Calculations on zinc-blende GaN (No. 216) with PET-OMat-S+D3(BJ) (machine-learned potential) yield a Vickers hardness (empirical estimate) of 16.22 GPa, a longitudinal speed of sound in a polycrystal of 7.255 km/s, a transverse speed of sound in a polycrystal of 4.218 km/s and an elastic Debye temperature of 617.0 K. Experiment gives it a Knoop hardness of 1830 kgf/mm² (zincblende). Experiment gives GaN (P63mc) a transverse speed of sound of 4.444 km/s (single crystal, average of measured single-crystal elastic constants). Experiment gives GaN (wurtzite, P63mc) a longitudinal speed of sound of 8 km/s and a Debye temperature of 600 K.

Calculations on ordered CaW$_{0.5}$Mo$_{0.5}$O$_{4}$ (No. 5) (-1.2% [010] uniaxial strain) with DFT-PBE yield a lattice constant a of 11.46 Å, a lattice constant b of 6.483 Å, a lattice constant c of 4.990 Å, a density of 4.757 g/cm³, a mean distance to the nearest neighbour of 1.912 Å and a shortest distance from W to its first shell of neighbours of 1.810 Å.

Calculations on Pb3Si5 (Pmm2) (+0.5% uniaxial strain along [100]) with DFT-r2SCAN yield a computed band gap of 0.00 eV.

Calculations on AgCuHgI$_{4}$ (No. 16) (biaxially strained by +2% in the (001) plane) with GFN1-xTB (tight binding) yield a volume of 36.9 Å³ per atom.

With DFT-PBEsol, we obtain for Al2PAs (R3m) (-0.5% biaxial strain in the (0001) plane) a lattice constant a of 3.922 Å, a lattice constant c of 19.37 Å, a density of 3.087 g/cm³, a mean distance to the nearest neighbour of 2.389 Å, a shortest distance from Al to its first shell of neighbours of 2.370 Å and a longest distance from Al to its first shell of neighbours of 2.455 Å.

With optB88-vdW, we obtain for ordered Ge$_{0.2}$Si$_{0.8}$C (No. 160) a computed band gap of 1.61 eV.

Calculations on ordered Hf$_{0.75}$Zr$_{0.25}$N (No. 221) with DFT-PBEsol yield a lattice constant a of 4.516 Å, a density of 12.31 g/cm³ and a mean distance to the nearest neighbour of 2.258 Å.

Calculations on rock-salt YSe (No. 225) (biaxially strained by -2% in the (001) plane) with MACE-MPA-0 (machine-learned potential) yield a volume of 23.3 Å³ per atom. Measurements on unstrained YSe (Fm-3m) find a volume of 23.19 Å³/atom (diffraction).

Calculations on orthorhombic NbWHf2O8 (No. 71) with DFT-PBE yield a computed band gap of 0.00 eV.

Calculations on B2 IrAl (Pm-3m) (at 2 GPa) with DFT-PBE (remark: doubtful) yield a density of states within about 0.2 eV of the Fermi level of 0.279 states/eV per atom.

Calculations on Ba$_{2}$HgFeS$_{4}$ (No. 123) (biaxially strained by +1% in the (110) plane) with DFT-r2SCAN yield a density of states at the Fermi level of 0.244 states/eV per atom, a spin polarisation near the Fermi level of -76.44 % and a largest spin moment on one atom of 2.937 μB.

Calculations on Zr$_{4}$CrC$_{2}$N$_{3}$ (No. 139) with LDA (VWN) yield a net moment of 0.26 μB per atom.

With DFT-PBEsol, we obtain for Ag2ThN2 (P-3) (at 6 GPa) a mean electron mass of 0.59 electron masses.

Calculations on Ta$_{3}$VC$_{4}$ (No. 12) (C2/m atomic arrangement) with RPBE yield a density of states within about 0.4 eV of the Fermi level of 0.398 states/eV per atom.

With DFT-PBE, we obtain for WNbAl6 (C2/m) (at 8 GPa) a density of states within about 0.2 eV of the Fermi level of 0.396 states/eV per atom.

Calculations on γ-TiCu (No. 129) with DFT-PBEsol yield a density of states at the Fermi level of 0.618 states/eV per atom, a mean Fermi velocity of 3.931 10⁵ m/s and an energy relative to the P-6m2 structure of -243.3 meV/atom.

Calculations on Sc$_{2}$GaN$_{3}$ (No. 139) (cell parameters taken from Sc$_{2}$InN$_{3}$) with WC yield a computed smallest direct gap of 0.504 eV.

Calculations on M'-type YTaO$_{4}$ (under 7.5 GPa) with DFT-PBE (remark: doubtful) yield a mean electron mass of 1.72 electron masses.

With DFT-HSE06, we obtain for a two-dimensional (2D) nanosheet of ordered Ga$_{2}$Se$_{1.5}$Te$_{1.5}$ (cell parameters taken from Sb$_{4}$Se$_{3}$Te$_{3}$) (remark: doubtful: a control may not isolate what it is meant to, or may not be quite as described) an ionization potential of 5.57 eV.

Calculations on HgZnSTe (R3m) with Stillinger-Weber (force field) yield a bulk modulus of 76 GPa.

Calculations on rock-salt VN (Fm-3m) with DFT-PBE yield a density of 6.186 g/cm³, a mean distance to the nearest neighbour of 2.058 Å, a lattice constant a of 4.116 Å and a mean distance from the V site to its 6 nearest neighbours of 2.058 Å. Experimentally, it has a density of 6.04 g/cm³ (rocksalt, X-ray density) and a = 4.128 Å (NaCl type).

With PBE+D3(BJ), we obtain for WMo2VTe8 (Pm) (+2.4% biaxial strain in the (001) plane) a density of states within about 0.4 eV of the Fermi level of 0.391 states/eV per atom, an energy relative to the unstrained cell of 13.19 meV/atom and a mean in-plane stress, positive in tension of 3.646 GPa.

Calculations on ordered Ba$_{0.5}$Sr$_{0.5}$O (No. 166) (shear strain of +2.25% between the [0001] and [11$\bar{2}$0] directions) with DFT-PBE yield a computed band gap of 2.47 eV.

Calculations on rock-salt KBr (No. 225) (under 4 GPa) with DFT-PBE yield a computed smallest direct gap of 4.919 eV. In experiments on KBr (Fm-3m) at ambient pressure, the band gap is 7.4 eV.

With DFT-PBEsol, we obtain for Al$_{2}$SbBi (No. 6) an energy relative to the Pm order with 44% unlike pairs of -0.088 meV/atom.

With PBE+U, we obtain for InMnNb$_{2}$O$_{8}$ (No. 15) a largest spin moment on one atom of 3.870 μB.

Calculations on Nb3MoO8 (C222) (-1.5% uniaxial strain along [001]) with DFT-PBEsol yield a lattice constant a of 5.706 Å, a lattice constant b of 8.585 Å, a lattice constant c of 5.579 Å, a density of 6.108 g/cm³, a mean distance to the nearest neighbour of 1.981 Å and a shortest distance from O to its first shell of neighbours of 1.942 Å.

Calculations on SrCd$_{2}$As$_{2}$ (No. 164) with DFT-PBE yield a lowest optical phonon at the zone centre (negative if imaginary) of 59.07 cm⁻¹.

With CHGNet 0.3.0 (machine-learned potential), we obtain for bcc Ni (remark: doubtful: the cell is unstable against strain in DFT) an elastic constant C11 of 143.1 GPa, an elastic constant C12 of 213.4 GPa and an elastic constant C44 of 114.5 GPa.

With rev-vdW-DF2, we obtain for GeSnBr2I2 (R3m) a volume of 34.7 Å³ per atom.

Calculations on cubic CdS (No. 216) (biaxially strained by +1.5% in the (111) plane) with RPBE+D3 yield a hole mass (harmonic mean over directions) of 0.348 m_e. In the lab, unstrained CdS (wurtzite, zincblende) shows a hole mass of 0.8 m_e (300 K).

Calculations on cubic K2WAgF6 (No. 225) with SCAN (remark: doubtful: it includes the strain energy of another functional's geometry) yield an energy of formation of -2.09 eV per atom.